the Ti-Ga-Al compound TiGaAl (I4₁/amd) was studied in DFT (r2SCAN), where its ωp equals 3.30 eV, its Fermi velocity vF (rms) equals 4.61 ×10⁵ m/s, its interconnect figure of merit ρλ equals 22.0 ×10⁻¹⁶ Ω m², its minimum plasma frequency equals 2.70 eV, its maximum plasma frequency equals 3.57 eV and its resistivity × MFP along the best axis equals 18.6 ×10⁻¹⁶ Ω m².

Within hybrid DFT (HSE06), RbK2MoO4 (Fmm2) is found to have a theoretical energy band gap of 2.15 eV.

Within DFT (r2SCAN), the Mn-Pt-Au compound MnPtAu₂ (P4/mmm) is found to have an Im ε_inter at ħω = 3 eV of 12 and an Im ε_inter at ħω = 5 eV of 6.2.

the Ni-Pt-Cu-Zn compound Ni₂PtCu₂Zn₂ (C2/m) was studied in DFT (r2SCAN), where its reflectance (λ = 450 nm) equals 59 %, its reflectance (λ = 550 nm) equals 62 %, its reflectance (λ = 633 nm) equals 63 % and its reflectance (λ = 650 nm) equals 63 %.

C₁₄H₁₄Cl₂N₄Pb (P2/c) was studied in hybrid DFT (HSE06), where its theoretical lowest direct bandgap equals 2.90 eV, its theoretical band gap including spin-orbit coupling equals 2.82 eV and its theoretical minimum direct band gap with spin-orbit coupling equals 2.87 eV.

K₃Ti₂TaO₈ (potassium titanium tantalum oxide) (P3̄m1) was studied in DFT (r2SCAN), where its density of states effective mass for electrons equals 2.1 mₑ, its NC (300 K) equals 7.9e+19 cm^-3, its CB1–CB2 separation equals 0.00 eV, its hole effective mass mh* equals 2.4 mₑ, its valence-band density-of-states effective mass equals 6.6 mₑ and its valence band effective density of states Nv at 300 K equals 4.3e+20 cm^-3.

Ta₄Ru₂N (tantalum ruthenium nitride) (Fd3̄m) was studied in DFT (r2SCAN), where its mean atomic volume equals 14.9 Å^3/atom.

Sr5Al4 (C2/m) was studied in DFT (r2SCAN), where its average Bader volume of Sr equals 24.8 Å³ and its average Bader volume of Al equals 47.6 Å³.

Within DFT (r2SCAN), the Ba-Au-In compound BaAuIn₆ (P4/mmm) is found to have a real permittivity ε′ at 633 nm of -2.0 and an imaginary part of the dielectric function at 633 nm of 25.

CsRb2CaCl5 (Immm) was studied in r2SCAN+rVV10, where its formation energy equals -2.48 eV atom⁻¹.

La₆Sb₃As₂Se (C2/m) was studied in r2SCAN+rVV10, where its Fermi-level DOS projected onto La 5d orbitals (per eV per La atom) equals 0.33, its Fermi-level DOS projected onto La 4f orbitals (per eV per La atom) equals 0.043, its Fermi-level DOS projected onto Sb 5s orbitals (per eV per Sb atom) equals 0.001, its Fermi-level DOS projected onto Sb 5p orbitals (per eV per Sb atom) equals 0.067, its Fermi-level DOS projected onto As 4s orbitals (per eV per As atom) equals 0.001 and its Fermi-level DOS projected onto As 4p orbitals (per eV per As atom) equals 0.052.

La₂Pt₄AgAs₃ (lanthanum platinum silver arsenide) (P4̄m2) was studied in DFT (r2SCAN), where its ħω_p (intraband, unscreened) equals 3.51 eV, its minimum principal-axis bare plasma energy ħω_p,min equals 2.33 eV, its position of the lowest plasmon resonance equals 13.09 eV, its solar absorptance at zero transmittance equals 50 %, its daylight transmittance of a 10 nm film equals 28 % and its spectral width of the indefinite-permittivity range equals 0.00 eV.

Within DFT (r2SCAN), the Ba-Au-In compound BaAuIn (P6̄m2) is found to have a volume-specific absorption cross-section σ_abs/V of a small sphere in H₂O (400–700 nm) of 39 μm²/μm³ and a volume-specific absorption cross-section σ_abs/V of a small sphere in H₂O (700–1350 nm) of 8.3 μm²/μm³.

Within r2SCAN + SOC, C₆H₁₅AgF₆N₃P (P1̄) is found to have a hole-band spin splitting of 0.00 meV, a spin-splitting parameter α of the valence band of 0.00 eV Å, a spin splitting of the conduction band of 0.00 meV and a k-linear conduction-band spin-splitting coefficient of 0.00 eV Å.

the Hf-Co-Ni compound Hf₂Co₃Ni (R3̄m) was studied in DFT (r2SCAN), where its ρλ figure of merit along the worst transport axis equals 13.9 ×10⁻¹⁶ Ω m² and its spin polarisation of the current equals 14 %.

Within DFT (r2SCAN), Sc₂Cu₂Si₃ (scandium copper silicide) (Cmcm) is found to have a real permittivity ε′ at 633 nm of 6.0 and an imaginary part of the dielectric function at 633 nm of 23.

TiP₂H₈Br₆ (P3̄m1) was studied in r2SCAN+rVV10, where its NN P–H separation equals 1.40 angstrom and its NN Ti–Br separation equals 2.52 angstrom.

Within DFT (r2SCAN), the Sr-Rh-Pt compound Sr₆RhPt₂ (P3̄1m) is found to have an elastic constant C11 of 48.1 GPa, an elastic constant C12 of 21.9 GPa, an elastic constant C13 of 23.4 GPa, an elastic constant C33 of 48.3 GPa, an elastic constant C44 of 16.9 GPa and an elastic constant C15 of -3.6 GPa.

InUBr6 (R-3) was studied in r2SCAN+U, where its conduction-band effective mass equals 13.00 mₑ.

LaV₃O₉ (lanthanum vanadium oxide) (P2₁/m) was studied in DFT (r2SCAN), where its density of states effective mass for electrons equals 4.8 mₑ, its NC (300 K) equals 2.6e+20 cm^-3, its CB1–CB2 separation equals 0.05 eV, its hole effective mass mh* equals 6.9 mₑ, its valence-band density-of-states effective mass equals 11 mₑ and its valence band effective density of states Nv at 300 K equals 9.3e+20 cm^-3.

La₅BiSe₄ (lanthanum bismuth selenide) (Immm) was studied in r2SCAN+rVV10 (remark: metallic, and in good metals electrons carry most of the heat), where its B/G ratio equals 1.98, its P-wave velocity VP equals 4.13 km/s, its vt equals 2.27 km/s, its Debye velocity equals 2.53 km/s, its θD equals 243 K and its minimum lattice thermal conductivity equals 0.50 W/m-K.

Within DFT (r2SCAN), BaCoOS (Cmcm) is found to have an average Bader volume of Ba of 23.9 Å³, an average Bader volume of Co of 11.7 Å³, an average Bader volume of O of 14.1 Å³ and an average Bader volume of S of 26.9 Å³.

Within r2SCAN+rVV10, Ga3PTe3 (Cm) is found to have a modulus of rigidity of 28.9 GPa, an E of 71.9 GPa, a Poisson's ratio (μ) of 0.24, a theoretical density of 5.40 g cm⁻³, an incompressibility K of 46.5 GPa and a universal anisotropic index of 0.72.

Within r2SCAN+rVV10, RbAg₃GeS₄ (P2₁/m) is found to have a me* along b of 0.29 mₑ, an effective electron mass at 16° to the a* axis of 0.33 mₑ and an electron mass 16° off the c-axis of 0.34 mₑ.

Within DFT (r2SCAN), SmCuSb₂ (samarium copper antimonide) (P4/nmm) is found to have an elastic constant C11 of 133 GPa, an elastic constant C12 of 52.7 GPa, an elastic constant C13 of 58.3 GPa, an elastic constant C33 of 86.2 GPa, an elastic constant C44 of 27.5 GPa and an elastic constant C66 of 52.8 GPa.

Within DFT (r2SCAN), Ba6IrAg2 (P21/c) is found to have a bulk modulus B of 14 GPa.

YSn2 (Cmmm) was studied in DFT (r2SCAN), where its distance between nearest tin atoms equals 2.97 angstrom and its NN Y–Sn separation equals 3.19 angstrom.

the Mg-Zr-Co-Pt compound MgZrCoPt (F4̄3m) was studied in DFT (r2SCAN), where its Im ε_inter at ħω = 3 eV equals 15 and its Im ε_inter at ħω = 5 eV equals 7.9.

Within hybrid DFT (HSE06), Ag2Cd3P10 (R3m) is found to have a theoretical energy band gap of 1.52 eV.

YIrSb (Pnma) was studied in DFT (r2SCAN), where its mean interband ε″ (800–2500 nm) equals 21.

Within hybrid DFT (HSE06), InTe (indium(II) telluride) (R3m) is found to have a theoretical energy band gap of 1.02 eV. In the lab, InTe (I4/mcm) shows a band gap of 0.22 eV (polycrystal, optical absorption).

Within hybrid DFT (HSE06), Cs₂NaNiF₆ (cesium sodium nickel fluoride) (C2/m) is found to have a theoretical lowest direct bandgap of 2.86 eV.